First-principles data

HSE06 gives Al4Si3GeO14 (space group R-3m) a calculated Eg (direct) of 5.097 eV and a median optical excitation energy of 14.36 eV. PBEsol predicts that Sc6S2OSe6 (space group Imm2) (-3.6% (001) biaxial strain, out-of-plane dimension fixed) has a calculated Eg (direct) of 2.050 eV. rev-vdW-DF2 predicts that PdTeO3 (space group P21/m) (-1% biaxial strain in the (001) plane) has a calculated Eg (direct) of 0.782 eV. HSE06 predicts that Sb3AuO6 (space group P2/m) has a calculated Eg (direct) of 1.780 eV. HISS+SOC gives C7H8O2Te (space group P-1) a calculated Eg (direct) of 3.146 eV. GW (G₀W₀@r2SCAN) gives K3VTe4 (space group I-43m) a calculated Eg (direct) of 1.953 eV. vdW-DF2 gives Ag5FCl4 (space group I4/mmm) (-1.2% biaxial strain parallel to (001)) a calculated Eg (direct) of 1.312 eV. r²SCAN gives NaLaTi2O6 (space group P4/mmm) a calculated Eg (direct) of 2.642 eV. HSE06 gives Sc3InAl2N6 (space group Amm2) a calculated Eg (direct) of 1.884 eV. HSE06 predicts that Sr8SnPbO12 (space group R-3) has a calculated Eg (direct) of 3.921 eV and a median optical excitation energy of 9.942 eV. HSEsol gives HfSiGe2O8 (space group C2/m) a calculated Eg (direct) of 4.264 eV. RS-DDH predicts that C22H12S4 (space group P-1) (at 3 GPa) has a calculated Eg (direct) of 2.580 eV. As measured, In5P2As3 (alloy, F-43m) has a band gap of 0.79 eV (film, 77 K, photoluminescence). HSE06 predicts that In5P2As3 (space group I-4m2) has a calculated Eg (direct) of 0.739 eV. TASK predicts that ZrFe2Ge (space group Fm-3m) has a calculated Eg (direct) of 0.520 eV. optB86b-vdW gives CH3N3O2S (space group P-1) (at 1 GPa) a calculated Eg (direct) of 4.185 eV. HSE06+D3 predicts that C4H10N4O2 (space group P2_1/c) ([010]–[001] shear strain: +5.4%) has a calculated Eg (direct) of 5.894 eV, an E_strained − E_unstrained of 0.637 meV per atom and a shear component of the stress tensor of 0.473 GPa. Experiment gives LaF3 (P-3c1) a band gap of 11.2 eV (at an unstated temperature). PBEsol gives LaF3 (space group P63/mmc) a calculated Eg (direct) of 6.301 eV. PBEsol predicts that BaYLiTe3 (space group P2_1/m) (constrained to the BaYLiSe3 lattice) (remark: doubtful: the gap is so narrow that the bands may be crossed or inverted) has a calculated Eg (direct) of 0.267 eV. HSE06+D3(BJ) predicts that C4H6P10 (space group P21/c) has a calculated Eg (direct) of 0.718 eV. In the lab, BaO (NaCl type, Fm-3m) shows a smallest direct gap of 3.98 eV (single crystal, 2 K, direct gap at X point). HSE06 predicts that B2 BaO has a calculated Eg (direct) of 3.198 eV and a hole conductivity effective mass (directional harmonic mean) of 0.879 m_0. HSE06 gives CuAgCdGeSe2Te2 (space group P1) (+2% [010] uniaxial strain, lateral dimensions fixed) a calculated Eg (direct) of 0.604 eV. Measurements on WO3 (P21/c) find a smallest direct gap of 3.5 eV (direct optical gap, photoelectrochemical). N12-SX gives WO3 (space group P4/nmm) a calculated Eg (direct) of 1.998 eV. DD-RSH-CAM predicts that CaO2 (space group I4/mmm) has a calculated Eg (direct) of 7.356 eV. HSE06 gives Bi2Ge3O9 (space group P6_3/m) (+1.5% (0001) biaxial strain, out-of-plane dimension fixed) a calculated Eg (direct) of 4.547 eV.